Calculated properties

1. rock-salt tantalum(IV) carbide: revPBE bulk modulus K 321 GPa; vs lab value: bulk modulus = 283 GPa (rock salt, single crystal, from measured single-crystal elastic constants)
2. LuNi₂ Laves phase [Fd3̄m, No. 227], -0.8% [001] uniaxial strain: GGA-PBE ρ 10.95 g/cc, mean nearest-neighbour (NN) spacing 2.638 Å, distance from lutetium to the closest atom in its first coordination shell 2.919 Å, longest Lu–X distance (X = first-shell neighbor) 3.065 Å, average Poisson strain 0.292 %
3. WMo₃Te₈ [P6̄m2, No. 187]: rVV10 atomic volume 26.6 Å³/atom
4. MgZnO₂ [P3m1, No. 156], (0001) biaxial strain, ε = +3%: GGA-PBEsol unit-cell parameter a 3.327 Å, unit-cell parameter c 15.43 Å, ρ 4.096 g/cc, mean nearest-neighbour (NN) spacing 1.987 Å, distance from zinc to the closest atom in its first coordination shell 1.983 Å, longest Zn–X distance (X = first-shell neighbor) 2.011 Å
5. Ba₃O₂Te [I4/mmm, No. 139]: GGA-PBEsol atomic volume 30.4 Å³/atom
6. NbNi₉Ga₂ [P4/mmm, No. 123]: GGA-PBEsol unit-cell parameter a 3.576 Å, unit-cell parameter c 10.57 Å, ρ 9.346 g/cc, mean nearest-neighbour (NN) spacing 2.494 Å, distance from niobium to the closest atom in its first coordination shell 2.529 Å, longest Nb–X distance (X = first-shell neighbor) 2.538 Å
7. WMo₃N₂ [C2/m, No. 12], (010) biaxial strain, ε = +2%: DFT-LDA electronic density of states near the Fermi level (within about 0.4 eV) 0.576 states/eV per atom, strain energy Es 17.08 meV atom⁻¹, average in-plane normal stress (+ tensile, − compressive) 11.45 GPa
8. NaO [Immm], -3.6% biaxial strain in the (010) plane: r2SCAN+D3(BJ) orientationally averaged effective hole mass (harmonic average) 2.598 m_0, strain energy Es 12.11 meV atom⁻¹, average in-plane normal stress (+ tensile, − compressive) -4.306 GPa
9. Cd4HgS5 [Cm]: Stillinger-Weber (force field) polycrystalline shear modulus in the Voigt-Reuss-Hill approximation 37.70 GPa, VRH Young's modulus 94.16 GPa
10. ilmenite (TiFeO₃), +2% strain along the [0001] axis, no transverse cell relaxation: PBE+U magnetic moment per atom 0.80 μB/atom
11. Mg₅S₄Te [I4̄m2, No. 119]: GGA-PBEsol orientationally averaged effective hole mass (harmonic average) 0.609 m_0
12. tungsten dinitride [P6̄m2, No. 187]: r²SCAN static dielectric constant κ 13.3
13. InAlO₃ [R3̄c, No. 167]: GW (G₀W₀@PBE) calculated band gap 3.65 eV
14. cubic perovskite lead hafnium oxide: rev-vdW-DF2 calculated band gap 2.38 eV; vs lab value: PbHfO3 (perovskite, Pbam): band gap = 3.4 eV (optical measurement)
15. hexagonal lanthanum trichloride [P6₃/m, No. 176], (0001) biaxial strain, ε = -2.4%: DFT-LDA orientationally averaged electronic relative permittivity εr,∞ 4.048, long-wavelength refractive index n∞ averaged over polarisation directions 2.012, optical birefringence (extraordinary minus ordinary) 0.082; vs lab value: unstrained LaCl3 (hexagonal, P63/m): electronic permittivity = 3.71 (single crystal, along c, IR reststrahlen reflection fit), refractive index = 1.9
16. Mg4CdO5 [Immm]: GGA-PBE (remark: doubtful: the cell isn't fully relaxed) orientationally averaged effective hole mass (harmonic average) 1.844 m_0